{"compound": "trigonal Al2C4Ti3W3", "space_group": "P-3m1", "system": "under biaxial strain of -2.25% in the (10-10) plane", "method": "DFT (LDA)", "DOS within ~0.4 eV of EF [states/eV per atom]": 0.346}
{"compound": "zinc-blende GeC", "space_group": "F-43m", "method": "GFN1-xTB (tight binding)", "V/N [Å^3/atom]": 12.4}
{"compound": "Ni4HgGe", "space_group": "P-6m2", "method": "PET-OMat-S (machine-learned potential)", "bulk modulus K [GPa]": 158}
{"compound": "cubic BaO3Ta", "space_group": "Pm-3m", "method": "MACE-MPA-0 (machine-learned potential)", "formation energy per atom [eV/atom]": -3.00}
{"compound": "monoclinic GeNi3PdSi3", "space_group": "Pm", "system": "+1% strain applied along the [010] axis", "method": "DFT-PBE", "lattice constant a [Å]": 5.338, "unit cell dimension b [Å]": 3.428, "c lattice constant [Å]": 5.839, "ρ_calc [g cm⁻³]": 6.828, "average nearest-neighbor distance [Å]": 2.344, "shortest Si–X distance (X in the first shell) [Å]": 2.261}
{"compound": "Ga3PAs2", "space_group": "Cm", "system": "Imm2 order", "method": "DFT-PBEsol", "V/N [Å^3/atom]": 21.8}
{"compound": "trigonal As2Ga3N", "space_group": "P3m1", "system": "-0.5% strain applied along the [0001] axis", "method": "PBE+D4", "calculated VBM–CBM gap [eV]": 0.00}
{"compound": "monoclinic Ge4NiPdPt2", "space_group": "Pm", "system": "at a pressure of 6 GPa", "method": "WC", "V/N [Å^3/atom]": 15.1}
{"compound": "rhombohedral GeMgN2", "space_group": "R3m", "system": "under biaxial strain of +1.5% in the (0001) plane", "method": "DFT (r2SCAN)", "calculated VBM–CBM gap [eV]": 0.45, "experiment": "GeMgN2 (Pna21): band gap 4.28 eV (film, optical transmittance)"}
{"compound": "hexagonal AlB3In2N6", "space_group": "P-6", "method": "hybrid DFT (HSE06)", "calculated VBM–CBM gap [eV]": 3.18}
{"compound": "monoclinic O10Ta3V", "space_group": "Pm", "system": "+3% biaxial (001) strain at constant perpendicular cell length", "method": "PBE+U", "calculated VBM–CBM gap [eV]": 1.71}
{"compound": "hexagonal Mo2Ni3P", "space_group": "P63/mmc", "method": "DFT-PBE", "formation energy per atom [eV/atom]": -0.31}